Cs2CdGe3Se8 (P212121): calculated and measured properties

Band gap: calculated: G₀W₀@HSE06, on the r2SCAN+rVV10 structure 3.10 eV; DFT-PBEsol 1.42 eV; rVV10 1.02 eV; DFT-HSE06 2.65 eV; r2SCAN0 3.53 eV; PBE0 3.33 eV; DFT (LDA) 1.21 eV; DFT-PBE 1.54 eV; r2SCAN+D3 1.90 eV; optB88-vdW 1.21 eV; mBJ, on the r2SCAN+rVV10 structure 2.28 eV; DFT-r2SCAN 1.96 eV; HSE06 with spin-orbit coupling, on the r2SCAN+rVV10 structure 2.34 eV; optB86b-vdW 1.27 eV | lab: 2.49 eV (orthorhombic)
Volume: calculated: DFT (LDA) 28.52 Å³/atom; DFT-PBE 35.34 Å³/atom; HSE06+D3 29.57 Å³/atom; PBE0 34.54 Å³/atom; r2SCAN+D3 31.27 Å³/atom; r2SCAN+rVV10 30.98 Å³/atom; DFT-PBEsol 30.89 Å³/atom; vdW-DF3-opt2 30.62 Å³/atom; r2SCANh 32.97 Å³/atom; vdW-DF-cx 30.38 Å³/atom; DFT-r2SCAN 33.02 Å³/atom; LAK 33.7 Å³/atom; DFT-HSE06 34.66 Å³/atom; optB86b-vdW 30.88 Å³/atom | lab: 31.10 Å³/atom (293 K, diffraction)